Calculated properties

When a nanosheet of HfSnS2Se2 is calculated with PBE (remark: doubtful), the work function φ is 5.89 eV.
When a MnNi2Al(110) slab (Fm-3m) (6.1 Å thick layer) is calculated with PBEsol, the magnetization M is 1.01 Bohr magnetons per atom.
When caesium peroxide (CsO) (Immm) is calculated with r²SCAN, the lattice parameter a is 4.331 Å, the b-axis length is 6.460 Å, the lattice parameter c is 7.558 Å, the mass density is 4.678 g/cm³, the nearest-neighbor distance averaged over all atoms is 2.232 Å and the shortest interatomic distance is 1.511 Å. Experimentally, it has a = 4.322, b = 6.43, c = 7.517 Å (diffraction, on the paper's own axes) and a density of 4.7 g/cm³ (orthorhombic).
We ran PBE on a neutral N vacancy (next to 1 Ga) in Sr6AlGaN6 (P-6) (28-site supercell, all Δμ = 0 relative to the elemental phases) and found that its formation energy is 1.28 eV.
When a HfZrNiP(010) slab (P21/m) (5.4 Å thick layer) is calculated with PBE, the nearest-neighbor distance averaged over all atoms is 2.458 Å, the film thickness measured between the outermost atomic centers is 3.790 Å and the shortest interatomic distance is 2.325 Å.
When a P dopant on a S site (site 5 of 5) in Sn4S7Se (Pm) (with 7.14% phosphorus) is calculated with PBE0 (remark: doubtful), the total spin moment m_s of the cell is 0.498 μ_B and the largest atomic spin magnetic moment is 0.148 μ_B.
We ran PBEsol on a nanosheet of iron dichloride (FeCl2) (R-3m) (1L) and found that its average DOS within approximately ±0.2 eV of the Fermi level is 0.852 states/eV per atom, its spin polarization near the Fermi level is -100 % and its largest atomic spin magnetic moment is 3.403 μ_B.
We ran PET-OMat-S (machine-learned potential) on the (010) surface of orthorhombic NiGe (Pnma) (5.2 Å film) and found that its surface energy per unit area is 1.33 J/m2.
When a cristobalite-like germanium(IV) selenide(110) slab (I-42d) (10.2 Å thick layer) is calculated with PBEsol, the nearest-neighbor distance averaged over all atoms is 2.316 Å, the film thickness measured between the outermost atomic centers is 10.05 Å and the shortest interatomic distance is 2.166 Å.
When In6AlGaAs4Sb4 (Pm) is calculated with PET-OMAD-S (machine-learned potential), the arithmetic mean of the Voigt and Reuss shear moduli is 22.58 GPa, the Young's modulus (Voigt–Reuss–Hill average) is 58.54 GPa, the frequency of the highest optical mode at Γ in the computed cell is 333.9 cm⁻¹ and the mixing enthalpy with respect to R3m In3GaAs2Sb2 and R3m In3AlAs2Sb2 is 0.410 meV/atom.
We ran vdW-DF2 on a HfTaN2(11-20) slab (P-6m2) (9.1 Å thick layer) (remark: doubtful: it includes the strain energy of another functional's geometry) and found that its surface energy per unit area is 2.01 J/m2.
We ran PBE on a CaMn2Ge2(100) slab (I4/mmm) (7.9 Å thick layer) and found that its work function φ is 3.56 eV.